Compound, Symmetry, Case, Method, V/N [A^3/atom], experiment
Bi3GaO, "Pm-3m, #221", -, HSE06, 24, -
Co2Sn3Pb, Fmm2, at 6 GPa, HISS+SOC, 17, -
TaSi2C3, "P63mc, #186", -, MACE-MPA-0 (machine-learned potential), 12, -
2H-CuAlO2, P63/mmc, +0.8% biaxial strain in the (10-10) plane, HSE06, 10, unstrained CuAlO2 (P63/mmc): volume 9.99 Å³/atom (diffraction)
Fe3Al2Pb, "P-6m2, #187", -, PBEsol, 16, -
Cd3ZnTe4, "Amm2, #38", -, rev-vdW-DF2, 34, -
Nb3Mo5, "P4mm, #99", -, r2SCAN, 16, -
Ba4SSe3, "P4/mmm, #123", -, PET-OMat-S (machine-learned potential), 36, -
Ta3Te4, "P63/m, #176", -, vdW-DF3-opt2, 26, -
SnGe4, Imma, +2.4% biaxial strain in the (100) plane, PBEsol, 26, -
TiCoGe, "P-6m2, #187", -, r2SCAN, 14, -
cubic diamond (carbon), -, ε_biax = +2.4% in the (110) plane, CAM-B3LYP, 6, unstrained C (Fd-3m): volume 5.67 Å³/atom (diffraction)
TiRhCuGa, "F-43m, #216", ε_biax = -1.2% in the (111) plane, HSE06, 14, -
SrZn2, "I41/amd, #141", -, PET-MAD-S 1.6 (machine-learned potential), 25, SrZn2 (Imma): volume 24.28 Å³/atom (diffraction)
MgHgBeS3, "Imm2, #44", -, HSEsol+SOC, 20, -
LuCu4In, "F-43m, #216", ε_biax = +2.4% in the (001) plane, OFR2, 15, -
zinc-blende mercury(II) selenide, -, ε_biax = -3% in the (111) plane, SCAN, 28, unstrained HgSe (F-43m): volume 27.98 Å³/atom (diffraction)
Rb2SeBr4I2, "C2/m, #12", -, MACE-MPA-0 (machine-learned potential), 39, -
CdHfN2, "R-3m, #166", ε_biax = -0.8% in the (0001) plane, PBEsol, 12, -
TaCo2, "Cmmm, #65", -, PET-OMat-S (machine-learned potential), 13, TaCo2 (Fd-3m): volume 12.59 Å³/atom (diffraction)
BaSrAsI, R3m, +1.6% biaxial strain in the (11-20) plane, r2SCAN, 40, -
KAgAu2Se2, "C2/m, #12", -, PET-OMat-S (machine-learned potential), 31, -
AlBN2, "P-4m2, #115", ε_biax = +2% in the (001) plane, LDA, 8, -
In4AlP4As, "Imm2, #44", ε_biax = -1.5% in the (010) plane, r2SCAN, 25, -